Within HISS, substitutional Ag on the Sc site in wolframite-type ScNbO$_4$ (P2/c, monoclinic) (1 in 4) is found to have a theoretical largest gap near E$_F$ of 2.661 eV, a theoretical energy of the lowest unoccupied state relative to the highest occupied state of 2.300 eV, a net spin magnetisation per cell of 2 μ_B and a highest spin moment of any atom of 0.956 μ_B. Experimentally, undoped ScNbO4 (monoclinic wolframite-type, P2/c) has a band gap of 4.8 eV (powder, UV-vis diffuse reflectance).